DFT results

In the lab, KCl (Fm-3m) shows a volume of 31.08 Å³/atom (298 K, diffraction).
Task: estimate the PBE+D3(BJ) result for KCl.
Answer: volume 30.5 A^3/atom

Task: estimate the LDA result for monoclinic GaSc6InN8 (C2/m).
Answer: average electron effective mass 0.25 m_0